Calculated properties

PET-OMAD-S (machine-learned potential) gives AlB2-type tantalum diboride (space group P6/mmm, #191) (pressure: 8 GPa) a volume per atom of 9 Å³ per atom. When TaB2 (P6/mmm) at ambient pressure is measured, the volume is 8.90 Å³/atom (diffraction).
DFT (LDA) gives SrClF (strontium fluorochloride) (space group F$\bar{4}$3m, #216) a volume per atom of 21 Å³ per atom. When SrClF (P4/nmm) is measured, the volume is 19.74 Å³/atom (diffraction).
PET-OMAD-S (machine-learned potential) predicts that GaScAl$_{2}$N$_{4}$ (space group R$\bar{3}$m, #166) has a volume per atom of 9 Å³ per atom.
DFT (LDA) gives InAl$_{2}$Sb$_{3}$ (space group P3m1, #156) a volume per atom of 30 Å³ per atom.
DFT-PBE gives TiMoGe$_{2}$ (space group P4mm, #99) a volume per atom of 16 Å³ per atom.
DFT-PBEsol gives SnPb$_{3}$Te$_{4}$ (space group Pm$\bar{3}$m, #221) a volume per atom of 33 Å³ per atom.
DFT-r2SCAN predicts that ZrGeSb (space group P4/nmm, #129) has a volume per atom of 21 Å³ per atom.
DFT-PBEsol predicts that rock-salt cesium fluoride (space group Fm$\bar{3}$m, #225) has a volume per atom of 26 Å³ per atom. In the lab, CsF (Fm-3m) shows a volume of 27.11 Å³/atom (diffraction).
DFT-PBEsol gives HfSnO$_{4}$ (space group I4$_{1}$md, #109) a volume per atom of 12 Å³ per atom.
AM05 gives zinc-blende ZnS (pressure: 12 GPa) a volume per atom of 17 Å³ per atom. In experiments on ZnS (F-43m) at ambient pressure, the volume is 19.78 Å³/atom (diffraction).
DFT-PBEsol gives Mo2NbCN2 (space group I4mm) a volume per atom of 11 Å³ per atom.
PET-OMAD-S (machine-learned potential) predicts that HgF$_{2}$ (mercuric fluoride) (space group Fm$\bar{3}$m, #225) has a volume per atom of 14 Å³ per atom. Experiment gives it a volume of 14.17 Å³/atom (diffraction).